Simulation summary

[r²SCAN] indium gallium aluminum phosphide InGa₂Al₃P₆ (P31m): D_calc = 3.396 g/cm^3, mean nearest-neighbour distance = 2.379 Å, lattice constant a = 6.768 Å, lattice constant c = 6.422 Å, mean P-site bond distance (CN = 4) = 2.400 Å
[LDA] perovskite-type InSc₃B: cell volume per atom = 19 Å3/atom [experiment: volume 18.96 Å³/atom (diffraction)]
[PBEsol] La₂Bi intermetallic (I4/mmm), (001)-plane biaxial strain: +0.75%: average DOS within approximately ±0.2 eV of the Fermi level = 1.366 states/eV per atom, strain energy = 0.838 meV per atom, average in-plane stress (σxx + σyy)/2 (tensile > 0) = 0.696 GPa
[rSCAN] PtAl₇ intermetallic (Cmmm) (remark: doubtful: the k-mesh, or the interpolation on it, may be too coarse): average DOS within approximately ±0.2 eV of the Fermi level = 0.331 states/eV per atom
[PBEsol] Ru3Rh2Al5 (P4/mmm), -1% biaxial strain in the (100) plane: lattice constant c = 14.73 Å, D_calc = 8.226 g/cm^3, mean nearest-neighbour distance = 2.556 Å, smallest first-neighbour distance of rhodium = 2.585 Å, distance from rhodium to the furthest atom in its first coordination sphere = 2.585 Å, relative change in the (100) interplanar spacing = 0.886 %
[PBEsol] thallium tungsten chloride Tl₂WCl₆ (Fm3̄m): average DOS within approximately ±0.2 eV of the Fermi level = 1.031 states/eV per atom, Voigt–Reuss–Hill shear modulus = 9.65 GPa, Young's modulus E in the Hill approximation = 25.40 GPa, single-crystal elastic constant C11 = 31.27 GPa, single-crystal elastic constant C12 = 18.89 GPa, single-crystal elastic constant C44 = 12.99 GPa
[revPBE] Te-I, +0.8% axial strain in the [11̄00] direction: cell volume per atom = 37 Å3/atom [experiment: unstrained Te (P3121): volume 34.00 Å³/atom (diffraction)]
[HSE06@PBE] InAlPAs (Pmm2): calculated bandgap energy = 1.8 eV
[PBE] erbium cobalt boride Er₂Co₇B₃ (P6/mmm): lattice constant a = 4.990 Å, lattice constant c = 12.75 Å [experiment: a = 5.013 Å (298 K)]
[PBE] Zr₃HfSi₃Ge (Pm): mean Zr-site bond distance (CN = 7) = 2.799 Å
[PBEsol] H₂MnO₂, atomically thin sheet: electron work function = 1.7 eV
[SevenNet-l3i5 (machine-learned potential)] Al₂GaB₂N₅ (R3m), -2.4% axial strain in the [0001] direction: strain energy = 8.670 meV per atom, axial stress under uniaxial loading (tensile positive) = -12.92 GPa